Simulation summary

[r2SCAN + SOC] Ta₂O₅ [Pmma]: r2SCAN gap with SOC = 2.49 eV; vs measured: Ta2O5 (phase not stated): band gap = 4.0 eV
[r2SCAN+rVV10] TlHg3As2Cl3 [Pbcm]: distance to the convex hull = 0.0 meV per atom, energy of cohesion = 2.27 eV/atom, ρ_calc = 7.48 g/cc, formation energy with SOC = -0.632 eV/atom
[r2SCAN+U+rVV10] VSnTlCl₆ [P312]: electric field gradient (EFG) Vzz at thallium nuclei = -1.94 ×10²¹ V/m², EFG asymmetry parameter η at the Tl site = 0.00, electric field gradient (EFG) Vzz at tin nuclei = 3.57 ×10²¹ V/m², EFG asymmetry parameter η at the Sn site = 0.00, electric field gradient (EFG) Vzz at vanadium nuclei = 6.85 ×10²¹ V/m², EFG asymmetry parameter η at the V site = 0.00
[r2SCAN] GaMn₂V₂ [I4mm]: site-resolved magnetic moment (Ga) = -0.05 Bohr magnetons
[r2SCAN] Ti₃InS₆ [R-3]: electronic density of states at the Fermi level N(EF) = 0.38 per eV per atom
[HSE06] Tl2InGaTe4 [I-42m]: calculated band-gap energy = 0.93 eV; vs measured: Tl2InGaTe4 (alloy, I4/mcm): band gap = 0.85 eV (thermal gap from resistivity and Hall carrier density)
[r2SCAN] SnGaCuNiLa [P4/nmm]: width of the hyperbolic region = 0.00 eV, mean imaginary dielectric constant ε₂ due to interband transitions at wavelengths of 800 to 2500 nm = 39
[r2SCAN+rVV10] Sn₂La₆ON [Fm-3m]: real relative permittivity (n² − k²) at 633 nm = 1.9, imaginary part of the dielectric function at 633 nm = 14
[r2SCAN] AuGeS [Pmn2₁]: CIELAB lightness L* = 72, colour parameter a* = 1, b* = -4, CIELAB chroma C* = 4
[r2SCAN shifted to the HSE06 gap] Li₂B₄O₇ [I4₁cd]: ordinary refractive index at 589 nm = 1.60, refractive index along the c axis at 589 nm = 1.55; vs measured: refractive index = 1.613 (single crystal, at 546.07 nm, in the basal plane, 298 K), refractive index = 1.5556 (single crystal, at 546.07 nm, along c, 298 K)
[r2SCAN] BaPt3Cu2 [P6/mmm]: V/N = 18.0 Å3/atom
[r2SCAN+rVV10] Rb2K2OCl2 [I4/mmm]: per-atom electron population of the occupied Rb(4p) states = 6.0, Rb 4p-band center vs. VBM (occupied states) = -12.09 eV, per-atom electron population of the occupied K(3p) states = 6.0, K 3p-band center vs. VBM (occupied states) = -13.76 eV, per-atom electron population of the occupied O(2p) states = 5.4, O 2p-band center vs. VBM (occupied states) = -0.54 eV